First-principles data

Task: estimate the DFT (r2SCAN) result for InSc5N6 [Cmmm] (ε_biax = +2% in the (100) plane, all other strains zero) (remark: doubtful).
Answer: hole mass (harmonic mean over directions) 0.369 m_e and energy relative to the unstrained cell 12.96 meV/atom

Q: What does DFT (PBE) give for GeSi11 [Pmm2]?
A: The hole mass (harmonic mean over directions) is 0.208 m_e.

Q: What does DFT (PBEsol) give for Ti2La3N3O4 [I-4m2] (-1.5% (001) biaxial strain)?
A: The hole mass (harmonic mean over directions) is 0.592 m_e, the energy relative to the unstrained cell is 6.163 meV/atom and the mean in-plane stress, positive in tension is -4.958 GPa.

Task: estimate the DFT (r2SCAN) result for Ga3InSe4 [P3m1] (-1.5% (0001) biaxial strain).
Answer: hole mass (harmonic mean over directions) 0.286 m_e

Q: What does DFT (PBE) give for Y2Tl2S3O [Pm]?
A: The hole mass (harmonic mean over directions) is 0.442 m_e.

Task: estimate the DFT (LDA) result for Al4TeSeS2 [P3m1].
Answer: hole mass (harmonic mean over directions) 0.296 m_e

Task: estimate the PBE+D3(BJ)-ATM result for tetragonal GeO2 (ε_biax = +1% in the (001) plane, all other strains zero).
Answer: hole mass (harmonic mean over directions) 1.352 m_e, energy relative to the unstrained cell 2.481 meV/atom and mean in-plane stress, positive in tension 4.012 GPa

Experiment gives WS2 (single-layer 2H, P63/mmc) a hole mass of 0.45 m_e (monolayer, doped, 85 K, ARPES).
Q: What does r²SCAN+rVV10 give for 2H-WS2 [P63/mmc]?
A: The hole mass (harmonic mean over directions) is 0.656 m_e.

Task: estimate the DFT (PBEsol) result for Zr3HfO8 [P-4m2] (ε_biax = -2.4% in the (001) plane, all other strains zero).
Answer: hole mass (harmonic mean over directions) 1.074 m_e, energy relative to the unstrained cell 26.02 meV/atom and mean in-plane stress, positive in tension -16.23 GPa

Task: estimate the DFT (LDA) result for K2Se3 [Cmc21] (-3% (010) biaxial strain).
Answer: hole mass (harmonic mean over directions) 0.486 m_e, energy relative to the unstrained cell 8.767 meV/atom and mean in-plane stress, positive in tension -1.784 GPa

Q: What does DFT (r2SCAN) give for Hf3Si3N8 [Imm2]?
A: The hole mass (harmonic mean over directions) is 0.667 m_e.

Q: What does DFT (PBEsol) give for Si2GeO6 [C222] (remark: doubtful)?
A: The hole mass (harmonic mean over directions) is 3.024 m_e.